DFT results

Calculations on BaSn2S5 (Pccn) with HSE06 yield a lattice constant a of 6.691 Å, a lattice constant b of 10.705 Å and a lattice constant c of 11.672 Å. When it is measured, a = 6.674, b = 10.607, c = 11.394 Å (293 K, diffraction, on the paper's own axes). With revPBE, we obtain for gamma-Ni31Si12 an isotropic shear modulus of 64.5 GPa, an isotropic Young's modulus of 174 GPa, an isotropic Poisson's ratio of 0.347, an elastic constant C11 of 286 GPa, an elastic constant C12 of 154 GPa and an elastic constant C13 of 135 GPa. In experiments on Ni31Si12 (P321), the Young's modulus is 177 GPa (average in polycrystalline thin film). With revPBE+D3, we obtain for L12 Pd3Sn a lattice constant a of 3.961 Å. In the lab, it shows a = 3.97 Å (cubic (fcc)). Calculations on vuorelainenite (MnV2O4) with MS2 yield a bulk modulus of 174 GPa. Calculations on cubic silicon hexaboride with rev-vdW-DF2 (remark: from a calculation that gave no moduli) yield an elastic constant C11 of 406 GPa, an elastic constant C12 of 24.0 GPa, an elastic constant C13 of 24.0 GPa, an elastic constant C33 of 406 GPa, an elastic constant C44 of -8.4 GPa and an elastic constant C66 of -8.4 GPa. With vdW-DF3-opt2, we obtain for HoAu3 (Pmmn) a formation energy of -0.77 eV/atom. With revPBE, we obtain for C14 TiCr2 (P63/mmc) a spin moment of Ti of 0.00 μB and a spin moment of Cr of 0.00 μB. Calculations on PrFe4P12 (Im-3) with HSE06+D3 yield an isotropic shear modulus of 144 GPa, an isotropic Young's modulus of 343 GPa, an isotropic Poisson's ratio of 0.194, an elastic constant C11 of 393 GPa, an elastic constant C12 of 84.4 GPa and an elastic constant C13 of 84.4 GPa. With RPBE, we obtain for Ba3Sr2Ti5O15 (C2/m) (remark: of the electrons alone, at long wavelengths) a refractive index of 2.56 and a birefringence of 0.00305. When Ba0.6Sr0.4TiO3 (alloy, Pm-3m) is measured, the refractive index is 2.2 (film, at 790 nm). With vdW-DF3-opt2, we obtain for Cs (Fm-3m) a volume of 105.4 Å³/atom. Experimentally, Cs (Im-3m) has a volume of 111.66 Å³/atom (78 K, diffraction). With vdW-DF2, we obtain for tetragonal lithium lutetium fluoride an elastic constant C33 of 157 GPa, an elastic constant C44 of 38.6 GPa and an elastic constant C66 of 26.2 GPa. Calculations on Cs2ZnGe3S8 (P2_1/c) with rVV10 (remark: it relaxed far from the starting structure) yield a volume of 27.4 Å³/atom. As measured, it has a volume of 27.55 Å³/atom (293 K, diffraction). Calculations on rock-salt potassium bromide (Fm-3m) with LDA yield an isotropic shear modulus of 9.69 GPa, an isotropic Young's modulus of 25.1 GPa, an isotropic Poisson's ratio of 0.294, an elastic constant C11 of 50.3 GPa, an elastic constant C12 of 5.3 GPa and an elastic constant C13 of 5.3 GPa. In experiments on KBr (Fm-3m), the shear modulus is 7.9 GPa, the Young's modulus is 26.9 GPa (cubic, single crystal), the Poisson's ratio is 0.3 (rocksalt), the C11 is 34.6 GPa (adiabatic) and the C12 is 5.7 GPa (295 K). With PBE, we obtain for magnesium aluminate spinel a longitudinal speed of sound of 9.46 km/s, a transverse speed of sound of 5.30 km/s and a Debye temperature of 809 K. Experiment gives it a longitudinal speed of sound of 9.712 km/s (spinel), a transverse speed of sound of 5.49 km/s (spinel, 298 K, zero-pressure intercept of fit to high-pressure data, sideband fluorescence) and a Debye temperature of 850 K (spinel, single crystal). With revPBE, we obtain for Heusler Ni2MnIn a volume of 14.3 Å³/atom. In experiments on it, the volume is 13.96 Å³/atom (diffraction). With revPBE+D3, we obtain for L21 Co2TiSn a net magnetic moment of 0.50 μB/atom. Experimentally, it has a saturation moment per atom of 0.5 μB (low temperature compared to Tc, SQUID magnetometry).